With DFT-PBEsol, we obtain for Ni2GaSb in No. 31 a N(E) within ~0.2 eV of EF of 0.312 states/eV per atom.
With DFT-r2SCAN, we obtain for neutral interstitial hydrogen (H_i) in rutile germanium(IV) oxide (calculated in a cell of 24 atoms) a displacement d_max of the most displaced host atom of 0.233 angstrom.
With DFT (LDA), we obtain for a neutral selenium vacancy (VSe) (site 2 of 4) in Nb3MoS4Se4 in No. 6 (vs. pure elements, 24 atoms/cell) (remark: doubtful: it includes the strain energy of another functional's geometry) a formation energy of 2.7 eV.
Calculations on chalcopyrite zinc tin diarsenide with PET-OMAD-S+D3(BJ) (machine-learned potential) yield an average volume per atom of 24 Å3/atom. Experimentally, it has a volume of 25.04 Å³/atom (diffraction).
With DFT-PBE, we obtain for a (010)-oriented surface of Y2Sc3N5 in No. 71 (thickness t = 4.7 Å) a calculated lowest direct bandgap of 0.568 eV.
Calculations on Fe2P-type Pd2Ge with DFT-PBEsol yield a N(E) within ~0.4 eV of EF of 0.248 states/eV per atom.
Calculations on AlTaO4 in Pbcn with PBE0@PBE yield a calculated lowest direct bandgap of 6.035 eV.
Calculations on a (010)-oriented surface of ordered Mg0.25Cd0.25Zn0.5O in No. 38 (thickness t = 3.9 Å) with DFT-PBEsol yield an average nearest-neighbor distance ⟨dNN⟩ of 1.941 angstrom, a slab thickness between the outermost nuclei of 2.787 angstrom and a smallest interatomic separation of 1.916 angstrom.